Formula; Space group; System; Theory; Remark; Result; lab value
CuCsCl3; C2221; +0.5% biaxial strain in the (001) plane; BLYP+D3; doubtful: the gap is so narrow that the bands may be inverted; hole effective mass (harmonic mean over directions) 2.070 m_0; -
MoVN2; R-3m; -; PBEsol; -; mean atomic volume 9.2 Å^3/atom; -
Fe4C; Pm-3m; -; LDA; -; mean atomic volume 9.7 Å^3/atom; -
Na3Cl2Br; P-6m2; -; HSE06+D3(BJ); -; computed lowest direct bandgap 5.225 eV; -
GaAl2N3; P3m1; -; SCAN; doubtful: it includes the strain energy of another functional's geometry; formation energy per atom -1.27 eV atom⁻¹; -
β-FeB; -; +2% biaxial strain in the (001) plane, other dimensions held; PBE; -; magnetization M 0.61 Bohr magnetons per atom; unstrained FeB (FeB type, Pnma): saturation moment per atom = 0.56 μB (bulk magnetic measurements)
SnPb4Se5; I4/mmm; -; GFN1-xTB (tight binding); -; "elastic stiffness c44 16.53 GPa; ν_H 0.294; longitudinal sound velocity v_l (polycrystalline) 4.272 km s⁻¹; S-wave velocity of the polycrystalline material 2.308 km s⁻¹; elastic-constant Debye temperature T_D 261.6 K"; -
WTaN2; P4/mmm; on the lattice of TaNbN2; r2SCAN; doubtful; avg. Fermi velocity v_F 6.491 10⁵ m/s; -
FeCuCl4; -; two-dimensional crystal, +1% biaxial strain in its plane; WC; -; "D(E) averaged from about 0.2 eV below to about 0.2 eV above E_F 0.530 states/eV per atom; spin polarization near E_F -96.11 %; maximum local spin moment 3.702 μB"; -
CoMg2Ge2O7; P-421m; -; PBE+U; -; magnetization M 0.00 Bohr magnetons per atom; -
ordered WS1.5Se0.5; Pmn21; -; PBE+D3(BJ); -; formation energy per atom -0.85 eV atom⁻¹; -
In5GaSb3As3; Cm; -; optB88-vdW; -; mean atomic volume 32.3 Å^3/atom; -
OsTaLi2O6; R3; -; MACE-MPA-0 (machine-learned potential); -; "modulus of rigidity (Hill average) 73.99 GPa; Hill-averaged Young's modulus 184.7 GPa; elastic stiffness c11 214.7 GPa; elastic stiffness c12 54.56 GPa; elastic stiffness c13 90.28 GPa; elastic stiffness c33 200.2 GPa"; -
HgLi6O4; P42/nmc; -; PBE; -; effective mass of electrons 0.54 m_0; -
Sr2ScNbO6; Pmm2; -; WC; doubtful; hole effective mass (harmonic mean over directions) 1.463 m_0; -
Zn2As2O7; C2/m; +2% biaxial strain in the (010) plane; PBEsol; -; computed lowest direct bandgap 2.147 eV; -
Ni3Co3Fe2; Fmmm; -; PBEsol; -; formation energy per atom -0.04 eV atom⁻¹; -
Al3Mn6TiAs3; P-6m2; -; PET-OMat-S (machine-learned potential); -; "elastic stiffness c44 80.02 GPa; ν_H 0.217; longitudinal sound velocity v_l (polycrystalline) 6.351 km s⁻¹; S-wave velocity of the polycrystalline material 3.816 km s⁻¹; elastic-constant Debye temperature T_D 521.6 K"; -
Ga7Te10; R32; -; LDA; -; computed lowest direct bandgap 0.836 eV; -
wurtzite AlP; P63mc; -2% uniaxial strain along [1-100]; GW (G0W0 from PBE); -; computed lowest direct bandgap 3.333 eV; unstrained AlP (zincblende, F-43m): smallest direct gap = 3.63 eV (at zone centre, extrapolated to 0 K)
Al2GaP3; P3m1; -1.5% biaxial strain in the (11-20) plane; LDA; -; hole effective mass (harmonic mean over directions) 0.283 m_0; -
C11b MoGe2; -; +1% biaxial strain in the (001) plane, other dimensions held; PBE; -; "D(E) averaged from about 0.2 eV below to about 0.2 eV above E_F 0.251 states/eV per atom; avg. Fermi velocity v_F 3.760 10⁵ m/s; energy relative to the unstrained structure 3.595 meV/atom; average in-plane stress (tensile positive) 3.848 GPa"; -
AlIn2Sc2N5; R3m; -; PET-OMAD-S (machine-learned potential); -; formation energy per atom -0.98 eV atom⁻¹; -
WMo2N3; P-6m2; on the lattice of Mo2CrN3; PBE; -; D(E) averaged from about 0.2 eV below to about 0.2 eV above E_F 0.482 states/eV per atom; -
rutile SnO2; -; -; PBEsol; -; effective mass of electrons 0.18 m_0; electron mass = 0.24 m_e (rutile)
ordered GaTe0.5Se0.5; R3m; -2.4% biaxial strain in the (0001) plane; r²SCAN+D3(BJ); -; mean atomic volume 26.5 Å^3/atom; -
Co3Fe5; Im-3m; -; PBEsol; -; mean atomic volume 11.0 Å^3/atom; -
MnTe; Cmcm; -; PET-OMat-S (machine-learned potential); doubtful: it relaxed to a cell whose proportions differ from the given one's by over 8%; mean atomic volume 23.2 Å^3/atom; MnTe (P63/mmc): volume = 25.70 Å³/atom (300 K, diffraction)
Co9S8; Fm-3m; -3% uniaxial strain along [001], other dimensions held; LDA; -; computed electronic band gap 0.00 eV; unstrained Co9S8 (Fm-3m): band gap = 0 eV (metallic, no gap)
ordered Cd0.75Zn0.25Se; P21; +1.5% uniaxial strain along [001]; r2SCAN; -; mean atomic volume 27.3 Å^3/atom; -
MnOs2Sr3O9; Cmcm; -; PBE+U; -; maximum local spin moment 4.490 μB; -
Zn2Cd2S3Se; P3m1; -; GW (G0W0 from PBE); -; computed lowest direct bandgap 1.906 eV; -